Computed values

AgCl6IrK2 (P-3m1) was studied in Hartree-Fock, where its calculated smallest direct gap equals 11.73 eV.
Within BLYP, C40 CrSi2 (P6222) (-3% biaxial strain in the (0001) plane) (remark: without LO-TO splitting) is found to have a maximum zone-center phonon frequency (no LO-TO splitting) of 443 cm⁻¹. Experimentally, CrSi2 (P6222) has a highest zone-centre phonon of 456 cm⁻¹ (the highest Raman-active mode, at 295 K, by Raman spectroscopy, on a single crystal).